DFT results

crystal; space group; system; method; remark; result; experiment
Mg3Au2Ag2; C2/m, #12; -; PBEsol; -; "cell parameter a 7.939 Å; cell length b 4.586 Å; unit-cell parameter c 7.184 Å"; -
Mg3V2O8 (magnesium orthovanadate); Cmce, #64; -; HSE06; -; "calculated maximum gap around the Fermi energy 4.951 eV; calculated gap between the highest occupied and lowest unoccupied levels 4.951 eV"; optical gap 3.85 eV (fundamental absorption boundary, optical absorption)
SrSc2O4 (strontium scandate); Cmcm, #63; substitutional yttrium on the strontium site (Y_Sr), 1 out of 6; PBEsol; -; ΔE_sub -0.6 eV; -
MgYSc2Zn4; R-3m; -; PBEsol; -; mean atomic volume 19 Å³ per atom; -
NbV3N5; Cm; -; r2SCAN; -; ΔEf -1.2 eV per atom; -
W2Mo3S6Se4; Cm, #8; neutral tungsten vacancy defect (Vac_W) (next to 3 S and 3 Se), 30-atom supercell, referenced to the pure elements; LDA; doubtful: it includes the strain energy of another functional's geometry; energy of formation 5.9 eV; -
Ag2Zn2Sn; P4/mbm, #127; substitutional gold on the zinc site (Au_Zn), 1 out of 12; LDA; -; N(E) within ~0.4 eV of EF 0.277 states/eV per atom; -
Ca2Hf3O8; C2/m, #12; -; LDA; doubtful: it includes the strain energy of another functional's geometry; ΔEf -3.8 eV per atom; -
Ti2Pt2S3Se5; Pm, #6; neutral sulfur vacancy defect (Vac_S) (site 2 of 3), 24-atom supercell, referenced to the pure elements; r2SCAN+D3(BJ)-ATM+SOC; doubtful: it includes the strain energy of another functional's geometry; energy of formation 2.2 eV; -
Ca2PtZn3Ga4; P-4m2, #115; neutral platinum antisite on the gallium site (Pt_Ga) (site 2 of 3), supercell size: 30 atoms; HSE06; -; N(E) within ~0.4 eV of EF 0.359 states/eV per atom; -
Ga5Al2Sb7; Cm, #8; substitutional indium on the gallium site (In_Ga) (site 5 of 5), 1 out of 15; HSE06; -; "calculated maximum gap around the Fermi energy 0.902 eV; calculated gap between the highest occupied and lowest unoccupied levels 0.902 eV"; -
Ag3CuCo2Sn2; R-3m, #166; neutral cobalt vacancy defect (Vac_Co), 32-atom supercell, referenced to the pure elements; r2SCAN; doubtful; energy of formation -0.4 eV; -
WMoS2Se2; Pmc21; -; LDA; -; calculated minimum direct band gap 1.315 eV; WMoS2Se2 (alloy, P63/mmc): optical gap 1.74 eV (nanostructure, UV-Vis absorbance)
HfPt2Cu; I4/mmm, #139; -; PET-MAD-S 1.6 (machine-learned potential); -; lowest optical phonon frequency at Γ (imaginary shown as negative) 111.4 cm⁻¹; -
SnGe4Si; P1, #1; substitutional lead on the tin site (Pb_Sn) (next to 2 Ge and 2 Si), 1 out of 4; r2SCAN; -; N(E) within ~0.4 eV of EF 0.038 states/eV per atom; -
HfTi2O(100) slab; Cmmm, #65; 6.9 Å thick film; HSE06; doubtful: it includes the strain energy of another functional's geometry; surface energy γ 2.1 J/m²; -
NaBeP; P-6m2, #187; substitutional aluminum on the beryllium site (Al_Be), 12.5% Al-doped; PBEsol; doubtful; "total magnetic moment per cell 0.333 Bohr magnetons; largest atomic spin magnetic moment 0.019 Bohr magnetons"; -
Li2ZrO3 (lithium zirconate); Cmmm, #65; (100) surface plane, 4.2 Å thick film; rigid-ion Morse (force field); -; surface energy γ 1.4 J/m²; -
Zr4AuGa; P4/mcc, #124; -; r2SCAN; -; "cell parameter a 6.786 Å; unit-cell parameter c 5.413 Å"; -
La2Cu3Al(10-10) slab; P6_3/mmc, #194; 9.6 Å thick film; r2SCAN+SOC; -; E_vac − EF 2.3 eV; -
PtAu8Ag6; R-3, #148; neutral silver antisite on the gold site (Ag_Au) (next to 6 Ag and 7 Au), 30-atom supercell, referenced to the pure elements; HSE06; doubtful: it includes the strain energy of another functional's geometry; energy of formation 0.0 eV; -
La2W3O12 (lanthanum(III) tungstate); C2/c, #15; -; HSE06; -; calculated electronic band gap 5.3 eV; -
Ca2MgAsSb(100) slab; Cmc2_1, #36; 8.8 Å thick film; MS0; -; conduction band minimum below the vacuum level 2.8 eV; -
ScInN2; Pmc2_1, #26; substitutional tin on the scandium site (Sn_Sc), 1 out of 8; MACE-MPA-0 (machine-learned potential); -; ΔE_sub 3.9 eV; -